MgCdS2 (R-3m), +0.75% biaxial strain in the (0001) plane by PBE → lowest zone-centre optic mode frequency (negative when imaginary) 104.5 cm^-1, ε_∞ (isotropic average) 6.903, isotropically averaged refractive index n(λ → ∞) 2.627
Ga4PAs2Sb (P3m1) by PBEsol → lowest zone-centre optic mode frequency (negative when imaginary) 39.29 cm^-1
HfGeSi2O8 (I-4m2) by MACE-MPA-0 (machine-learned potential) → lowest zone-centre optic mode frequency (negative when imaginary) -109.4 cm^-1
NaTi4BiO8 (R3m, #160) by SevenNet-0 (machine-learned potential) → lowest zone-centre optic mode frequency (negative when imaginary) 89.42 cm^-1
Al2AsSb (Pmn21), on the lattice of Ga2AsSb by PBEsol → lowest zone-centre optic mode frequency (negative when imaginary) 55.33 cm^-1
NbMo (R-3m, #166) by MACE-MPA-0 (machine-learned potential) → lowest zone-centre optic mode frequency (negative when imaginary) 144.0 cm^-1
YInN2 (P4/mmm, #123) by RPBE → lowest zone-centre optic mode frequency (negative when imaginary) 115.0 cm^-1
Nb3VB4 (Pm, #6) by PET-OMat-S (machine-learned potential) → lowest zone-centre optic mode frequency (negative when imaginary) 205.9 cm^-1
rock-salt lithium chloride (Fm-3m, #225), +4.5% equibiaxial strain in (110) by PBEsol → lowest zone-centre optic mode frequency (negative when imaginary) 105.4 cm^-1, ε_∞ (isotropic average) 2.993, isotropically averaged refractive index n(λ → ∞) 1.730; vs measured: unstrained LiCl (Fm-3m): electronic permittivity 2.8 (square of refractive index); unstrained LiCl (NaCl type, Fm-3m): refractive index 1.662 (at 589 nm, 291 K)
Ta2HfC3 (I4/mmm, #139) by PBEsol → lowest zone-centre optic mode frequency (negative when imaginary) 138.8 cm^-1
zinc-blende InAs (F-43m), +2% uniaxial strain along [111] by PET-MAD-S 1.6+D3(BJ) (machine-learned potential) → lowest zone-centre optic mode frequency (negative when imaginary) 206.0 cm^-1
HfPtS4 (P2/m, #10), -1% equibiaxial strain in (100) by PBE+D3(BJ) → lowest zone-centre optic mode frequency (negative when imaginary) -83.08 cm^-1
Hf3GeO8 (P-43m, #215) by PBEsol → lowest zone-centre optic mode frequency (negative when imaginary) 109.6 cm^-1, ε_∞ (isotropic average) 4.957, isotropically averaged refractive index n(λ → ∞) 2.227, n_e − n_o 0.000
SnGeO4 (Cmmm, #65), -1% equibiaxial strain in (001) by LDA → lowest zone-centre optic mode frequency (negative when imaginary) 121.5 cm^-1
Cu6SbAsS8 (Pm, #6) by PET-OMAD-S (machine-learned potential) → lowest zone-centre optic mode frequency (negative when imaginary) 52.57 cm^-1
Sc2O2Se (I4/mmm, #139) by PBE → lowest zone-centre optic mode frequency (negative when imaginary) -29.35 cm^-1
InB3N4 (P3m1) by PBEsol → lowest zone-centre optic mode frequency (negative when imaginary) 111.6 cm^-1
Hg2SSe (P3m1, #156) by MACE-MPA-0 (machine-learned potential) → lowest zone-centre optic mode frequency (negative when imaginary) 23.59 cm^-1
Sn2SiGeO8 (Immm, #71) by PBE → lowest zone-centre optic mode frequency (negative when imaginary) 99.17 cm^-1
AlSb (aluminum antimonide) (Pmmn, #59), +1.6% equibiaxial strain in (100), other strain components zero by SevenNet-0 (machine-learned potential) (remark: doubtful) → lowest zone-centre optic mode frequency (negative when imaginary) 90.32 cm^-1
InGa3Al2N6 (P3m1, #156) by PET-OMAD-S (machine-learned potential) → lowest zone-centre optic mode frequency (negative when imaginary) 64.47 cm^-1
hcp elemental silver (P63/mmc, #194), +0.75% equibiaxial strain in (0001) by PET-OMat-S (machine-learned potential) → lowest zone-centre optic mode frequency (negative when imaginary) 72.24 cm^-1
2H-CuAlO2 (P63/mmc), +2.4% biaxial strain in the (0001) plane by PBEsol+D3(BJ) → lowest zone-centre optic mode frequency (negative when imaginary) 70.65 cm^-1, ε_∞ (isotropic average) 5.628; vs measured: unstrained CuAlO2 (R-3m): electronic permittivity 5.1 (single crystal, in the basal plane, fit to refractive-index dispersion from interference fringes)
SiGe (R-3m, #166), +0.5% equibiaxial strain in (0001) by PET-MAD-S 1.6 (machine-learned potential) → lowest zone-centre optic mode frequency (negative when imaginary) 80.82 cm^-1